Calculated properties

In$_2$AlN$_2$Sb (Imm2)
functional: PBE+D3
atomic volume: 19.1 Å^3/atom

In3B3P4As2 (Cm)
functional: GGA-PBEsol
remark: doubtful: it includes the strain energy of another functional's geometry
E$_f$: 0.16 eV atom⁻¹

Li$_4$SiGeO$_6$ (Cm), +2.4% uniaxial strain along [001], other dimensions held
functional: GGA-PBEsol
calculated direct band gap: 4.340 eV

La$_2$YLuO$_6$ (Pm), +3% uniaxial strain along [100], other dimensions held
functional: GGA-PBE
CBM effective mass: 1.48 m0

GeBi$_3$SbTe$_7$ (P3m1), -1.5% biaxial strain in the (0001) plane
functional: HSE06@PBE
calculated bandgap energy: 0.62 eV

Ta2CoCuSn2 (P3m1)
functional: GGA-PBEsol
E$_f$: -0.01 eV atom⁻¹

SrPbTi2O6 (P4/mmm), -1% biaxial strain in the (001) plane
functional: r²SCAN
atomic volume: 11.9 Å^3/atom

YCuOTe (P3m1)
functional: GGA-PBEsol
E$_f$: -1.57 eV atom⁻¹

Ge2MoCrTe6, sheet, +1% uniaxial strain in its plane, at right angles to a shortest lattice vector
functional: GGA-PBE
E$_{vac}$ − E$_{VBM}$: 5.04 eV

Pb$_2$ZnS$_2$Te (I4mm), on the lattice of Pb2SnS2Te
functional: GGA-PBE
mean nearest-neighbour distance: 2.711 Å
mean first-shell distance at the Zn site: 2.277 Å

ZrGe$_3$O$_8$ (C222), -2% biaxial strain in the (100) plane
functional: GGA-PBE
harmonic mean of the directional hole effective masses: 2.654 m0
elastic strain energy: 6.534 meV atom⁻¹
average in-plane normal stress (+ tensile, − compressive): -4.365 GPa

kesterite CZTSe, +2% biaxial strain in the (001) plane
functional: PET-OMat-S+D3(BJ) (machine-learned potential)
atomic volume: 23.1 Å^3/atom
experiment: unstrained Cu2ZnSnSe4 (I-42m): volume = 22.93 Å³/atom (diffraction)